{"compound": "Bi2 Ge2 Te5", "space_group": "#1", "system": "P1 order with 44% unlike pairs", "method": "r2SCAN meta-GGA", "formation energy from the elements [eV per atom]": -0.11, "observed": "Bi2 Ge2 Te5 (P-3m1): formation enthalpy = -210 kJ/mol (powder, 298 K, EMF of concentration cells)"}
{"compound": "Cd7 Se1 Te7 Zn1", "space_group": "#160", "method": "DFT-LDA", "remark": "doubtful: it includes the strain energy of another functional's geometry", "formation energy from the elements [eV per atom]": -0.28}